Computed values

formula & space group & case & functional & remark & result & experiment \\
\hline
orthorhombic Mg2BiAsO6 & Cmcm & - & SevenNet-l3i5 (machine-learned potential) & - & volume 13.7 Å³/atom & - \\
rhombohedral ordered Cd0.4Zn0.6Te & R3m & - & PBEsol & - & formation energy -0.37 eV/atom & - \\
trigonal GaGeO3 & P-31m & at the lattice parameters of GaSiO3 & HSE06 & - & calculated smallest direct gap 5.188 eV & - \\
hexagonal Y3CuZrS7 & P63mc & - & PBEsol & - & static dielectric constant 17.9 & - \\
Ta2Mo2S7Se & P3m1 & - & rVV10 & without LO-TO splitting & highest zone-center phonon 425 cm-1 & - \\
3R-InSe & - & shear strain of +1.12% between the [1-100] and [11-20] directions & PET-OMat-S+D3(BJ) (machine-learned potential) & - & energy relative to the unstrained cell 0.205 meV/atom; shear stress 0.216 GPa & - \\
orthorhombic NbNi2 & Immm & - & GAM & - & formation energy -0.16 eV/atom & - \\
monoclinic Pt4TeS3Se4 & Cm & - & r2SCAN+D3(BJ) & - & density of states within about 0.4 eV of the Fermi level 0.173 states/eV per atom; highest zone-centre vibration of the computed cell 329.5 cm⁻¹; energy of mixing from PtSSe and PtTeSe in the P2/m structure 12.53 meV/atom & - \\
cubic PtCu2 & Fm-3m & - & HSE06 & - & volume 16.1 Å³/atom & - \\
MgZr3N & Pmmm & - & HSE06 & - & calculated band gap 0.00 eV & - \\
monoclinic KHO & P21 & - & HSE06+BSE & - & binding energy of the lowest direct exciton 1.091 eV; refractive index at 589 nm with excitons 1.690 & KHO (P21/m): refractive index = 1.486 (at 589 nm, least principal value) \\
hexagonal MnAu5 & P-62m & shear strain of +4.5% between the [0001] and [1-100] directions & PET-OMat-S (machine-learned potential) & - & energy relative to the unstrained cell 2.572 meV/atom; shear stress 1.059 GPa & - \\
L21 ScCo2Sn & - & +1.5% (001) biaxial strain & r2SCAN+rVV10 & - & calculated band gap 0.00 eV & - \\
monoclinic Ba2CaSnSe3S & Pm & - & PET-MAD-S 1.6 (machine-learned potential) & - & volume 30.7 Å³/atom & - \\
cubic ScNiAs & F-43m & -0.5% (001) biaxial strain & r²SCAN & - & volume 16.1 Å³/atom & - \\
tetragonal Ta4MoC4 & I4/m & - & PBEsol & - & lowest optical phonon at the zone centre (negative if imaginary) 145.7 cm⁻¹ & - \\
orthorhombic PbZn3Se2Te2 & Amm2 & - & PBEsol & - & transverse speed of sound in a polycrystal 1.732 km/s; elastic Debye temperature 191.7 K & - \\
CdHgZn4Se2Te4 & C2 & - & PBEsol & - & longitudinal speed of sound in a polycrystal 3.567 km/s; transverse speed of sound in a polycrystal 1.829 km/s; elastic Debye temperature 200.9 K & - \\
TiZn & P4/mmm & - & PBEsol+DMFT & - & largest lasting moment of a d shell in the paramagnet 0.487 μB; largest instantaneous moment of a d shell 1.772 μB; mass enhancement of the quasiparticles 1.527 & - \\
triclinic ordered KI0.25Cl1.75 & P1 & - & PBEsol & - & transverse speed of sound in a polycrystal 1.474 km/s; elastic Debye temperature 152.3 K & - \\
orthorhombic MnPd2 & Immm & - & r²SCAN & not the ground state & density of states within about 0.2 eV of the Fermi level 0.384 states/eV per atom; mean Fermi velocity 6.857 10⁵ m/s; spin polarisation near the Fermi level -30.42 %; largest spin moment on one atom 4.251 μB & MnPd2 (orthorhombic, Pnma): ordered moment = 4 μB (powder, for Mn, sample with 32 at% Mn, neutron diffraction) \\
elpasolite Cs2LiYCl6 & Fm-3m & - & HSE06 & - & volume 29.3 Å³/atom & volume = 28.82 Å³/atom (diffraction) \\
orthorhombic GeS2 & Pna21 & - & r²SCAN & - & volume 24.0 Å³/atom & GeS2 (I-42d): volume = 22.88 Å³/atom (diffraction) \\
YTiO & P4/nmm & on the lattice of ScTiO & HSE06 & - & density of states within about 0.2 eV of the Fermi level 0.474 states/eV per atom & - \\